Simulation summary

formula & space group & case & theory & remark & calculated direct gap Eg^dir [eV] & measured \\
\hline
CsYHgSe3 & Cmcm & on the r2SCAN+rVV10 structure & CAM-B3LYP & - & 4.87 & band gap 2.54 eV (single crystal, (001) face, single-crystal optical absorption) \\
rhombohedral bismuth ferrite & - & - & r²SCANh & - & 3.27 & - \\
Rb5Li6B11O22 & C2 & on the r2SCAN structure & PBE0 & - & 7.01 & - \\
NbCuK2S4 & #70 & - & B3LYP & - & 3.54 & - \\
Ga2Sn2S5 & Pna21 & - & rVV10 & - & 1.63 & - \\
chromium(II) sulfide (CrS) & #15 & - & HSE06 & - & 2.12 & - \\
Na2Be4(B2O5)(BO3)2 & P1 & - & B3LYP & - & 7.07 & - \\
B1 barium sulfide & - & based on the r²SCAN-rVV10 crystal structure & PBEsol-1/2 & - & 4.00 & smallest direct gap 3.94 eV (NaCl type, single crystal, 2 K, direct gap at X point) \\
spinel Sc2ZnS4 & - & r²SCAN-relaxed geometry & HISS & - & 2.07 & band gap 2.07 eV (powder, diffuse reflectance) \\
Rb2In2Te6O16 & #2 & r²SCAN-relaxed geometry & HISS & - & 4.96 & - \\
gallium phosphide (GaP) & - & - & HSE06 & - & 2.72 & smallest direct gap 2.78 eV (298 K, at zone centre) \\
defect chalcopyrite mercury gallium selenide & #82 & based on the r²SCAN-rVV10 crystal structure & QSGW with the vertex & - & 2.26 & smallest direct gap 1.95 eV (thiogallate, 300 K, optical) \\
strontium thiogallate (SrGa2S4) & #70 & - & B3LYP & - & 4.28 & - \\
AuRbI3 & #12 & based on the r²SCAN-rVV10 crystal structure & B3LYP & it relaxed far from the starting structure & 1.29 & - \\
bytízite (Cu3SbSe3) & - & r²SCAN-relaxed geometry & LC-ωPBE & - & 5.74 & - \\
hydrogen trititanate (Ti3O5(OH)2) & #12 & - & HSE06 & - & 4.97 & Ti3O5(OH)2 (layered trititanate, C2/m): band gap 3.65 eV (nanostructure, UV-vis diffuse reflectance) \\